At the mBEEF level, molybdenum ditelluride (MoTe₂) (C2/m) shows a density of electronic states g(E) within roughly 0.2 eV on either side of the Fermi level of 0.224 states/eV per atom.
At the r2SCAN meta-GGA level, Sc₂AsSe (Pmmn) shows an a of 3.867 Å, a unit-cell edge length b of 5.458 Å, a c-axis length of 7.771 Å, a ρ_calc of 4.936 g cm⁻³ and an average nearest-neighbor distance ⟨dNN⟩ of 2.685 Å.
According to r2SCAN meta-GGA, tetragonal lanthanum vanadate (+1% uniaxial strain along [100]) has a volume per atom of 15.3 Å^3/atom. As measured, unstrained LaVO4 (P21/c) has a volume of 13.90 Å³/atom (293 K, diffraction).
According to HSE06+D3(BJ), Ge₅S₄Se₆ (P3m1) has a calculated band gap Eg of 0.18 eV.